Within r2SCAN+rVV10, CsVTe2 (P4222) is found to have a maximum local moment m<sub>max</sub> of 2.04 Bohr magnetons, a saturation magnetic polarisation J<sub>s</sub> of 0.15 T, an abs(P(E<sub>F</sub>)) of 100 % and an energy change from FM to the most stable non-FM ordering of 5 meV per magnetic atom. Within DFT-PBE, Cs<sub>2</sub>TeO<sub>4</sub> (P-3m1, #164) is found to have a crystallographic density D<sub>x</sub> of 4.17 g/cm³, an E<sub>hull</sub> (compound itself excluded from the hull) of 6 meV atom⁻¹ and a cohesive energy of 3.72 eV/atom. Within r2SCAN+rVV10, Tl<sub>2</sub>Co<sub>3</sub>S<sub>4</sub> (Ibam, #72) is found to have a volume of 20.9 Å^3/atom. ScMoB<sub>4</sub> (P6/mmm, #191) was studied in DFT-r2SCAN, where its magnetic moment per atom equals 0.00 Bohr magnetons per atom. cubic BaCoO<sub>3</sub> was studied in DFT-r2SCAN, where its maximum local moment m<sub>max</sub> equals 2.44 Bohr magnetons, its saturation magnetic polarisation J<sub>s</sub> equals 0.65 T and its abs(P(E<sub>F</sub>)) equals 55 %. In the lab, BaCoO3 (hexagonal, chains of face-sharing CoO6 octahedra, P63/mmc) shows an ordered moment of 0.53 μB (for Co, neutron powder diffraction). BaSr2CoO5 (I4/mcm) was studied in DFT-r2SCAN, where its formation energy from the elements equals -2.46 eV/atom. Within an optimally tuned hybrid with spin-orbit coupling, SrAlSiN<sub>3</sub> (Cc, #9) is found to have a theoretical E<sub>gap</sub> of 5.18 eV. Within DFT-r2SCAN, CsMnP (P4/nmm, #129) is found to have a maximum local moment m<sub>max</sub> of 3.91 Bohr magnetons, a saturation magnetic polarisation J<sub>s</sub> of 0.00 T and an energy change from FM to the most stable non-FM ordering of -417 meV per magnetic atom. Experiment gives it an ordered moment of 3.55 μB (for Mn, at 5 K, by neutron diffraction, on a powder). RbKNb<sub>2</sub>O<sub>6</sub> (Imm2, #44) (NM calculation) was studied in r2SCANh, where its formation energy from the elements equals -2.74 eV/atom. LiAsO2 (P2/c) was studied in DFT-r2SCAN, where its formation energy from the elements equals -1.71 eV/atom. AgBiCr<sub>2</sub>O<sub>6</sub> (R3, #146) (transition: Curie) was studied in PBE force theorem, where its Curie–Weiss temperature from the magnetic force theorem equals 291 K, its width of the magnon spectrum from force-theorem calculations equals 92 meV and its spin-wave stiffness constant (magnetic force theorem) equals 325 meV Å². Li<sub>2</sub>GeO<sub>3</sub> (C2/c, #15) was studied in DFT-r2SCAN, where its formation energy from the elements equals -2.08 eV/atom. CaMgCu2As2 (P4/nmm) was studied in DFT-r2SCAN, where its effective mass of electrons equals 0.80 m₀. Zr<sub>2</sub>IBr<sub>3</sub> (R3, #146) was studied in r2SCAN+rVV10, where its crystallographic density D<sub>x</sub> equals 5.14 g/cm³, its E<sub>hull</sub> (compound itself excluded from the hull) equals 79 meV atom⁻¹ and its cohesive energy equals 4.30 eV/atom. Within DFT-PBE, CaNiSi (Pnma, #62) is found to have a formation energy from the elements of -0.52 eV/atom. Within r2SCAN+U, CaSmCrO4 (Cmc21) (remark: 4f moments left out) is found to have a maximum local moment m<sub>max</sub> of 2.31 Bohr magnetons, a saturation magnetic polarisation J<sub>s</sub> of 0.00 T and an energy change from FM to the most stable non-FM ordering of -81 meV per magnetic atom. Within r2SCAN+rVV10, Ba<sub>3</sub>Tb<sub>2</sub>O<sub>5</sub>I<sub>2</sub> (I4/mmm, #139) is found to have a crystallographic density D<sub>x</sub> of 6.42 g/cm³ and an E<sub>hull</sub> (compound itself excluded from the hull) of 39 meV atom⁻¹. ZnFe<sub>3</sub>O<sub>6</sub> (R-3, #148) was studied in r2SCAN+U, where its crystallographic density D<sub>x</sub> equals 5.39 g/cm³, its E<sub>hull</sub> (compound itself excluded from the hull) equals 80 meV atom⁻¹ and its D(E<sub>F</sub>) equals 0.30 per eV per atom. Within DFT-r2SCAN, LiAsF4 (C2) is found to have a volume of 15.6 Å^3/atom. CsSmO2 (#194) was studied in DFT-r2SCAN, where its formation energy from the elements equals -2.82 eV/atom. Within DFT-HSE06, TlIrS<sub>2</sub> (P6<sub>3</sub>/mmc, #194) is found to have a theoretical minimum direct energy gap of 1.47 eV. beta-FeSe (P4/nmm, #129) was studied in r2SCAN+rVV10, where its volume equals 21.0 Å^3/atom. When FeSe (P4/nmm) is measured, the volume is 19.65 Å³/atom (293 K, diffraction). Within DFT-r2SCAN, Li3Sr4H12 (Im-3m) is found to have a volume of 11.3 Å^3/atom. Fe<sub>2</sub>TeSe<sub>3</sub> (Pm, #6) was studied in DFT-r2SCAN, where its formation energy from the elements equals -0.21 eV/atom. Mg<sub>2</sub>AuIn<sub>2</sub> (I4/mmm, #139) was studied in DFT-PBE, where its magnetic moment per atom equals 0.00 Bohr magnetons per atom. Within DFT-r2SCAN, KPt<sub>2</sub>InS<sub>6</sub> (C2/m, #12) is found to have a crystallographic density D<sub>x</sub> of 4.70 g/cm³, an E<sub>hull</sub> (compound itself excluded from the hull) of -1 meV atom⁻¹ and a cohesive energy of 3.97 eV/atom. Tl<sub>2</sub>Cu<sub>2</sub>HfSe<sub>4</sub> (P4<sub>2</sub>/mcm, #132) was studied in r2SCAN+rVV10, where its crystallographic density D<sub>x</sub> equals 7.66 g/cm³, its E<sub>hull</sub> (compound itself excluded from the hull) equals 52 meV atom⁻¹ and its cohesive energy equals 4.10 eV/atom. Mo<sub>5</sub>Be<sub>2</sub>B<sub>4</sub> (Cmmm, #65) was studied in DFT-r2SCAN, where its crystallographic density D<sub>x</sub> equals 8.01 g/cm³, its E<sub>hull</sub> (compound itself excluded from the hull) equals 30 meV atom⁻¹, its cohesive energy equals 5.94 eV/atom and its D(E<sub>F</sub>) equals 0.34 per eV per atom. CsNa2Sb (Fm-3m) (element: Na) was studied in PBEsol, harmonic, where its one-dimensional root mean square displacement of sodium atoms at 298 K (PBEsol) equals 0.208 Å. Within DFT-HSE06, Cs<sub>2</sub>PdP<sub>2</sub> (Cmcm, #63) is found to have a theoretical minimum direct energy gap of 1.82 eV. Cs<sub>7</sub>Th<sub>6</sub>Cl<sub>31</sub> (R-3, #148) was studied in r2SCAN+rVV10, where its formation energy from the elements equals -2.54 eV/atom. CaCdB<sub>2</sub>O<sub>5</sub> (Pc, #7) was studied in DFT-HSE06, where its theoretical E<sub>gap</sub> equals 4.94 eV.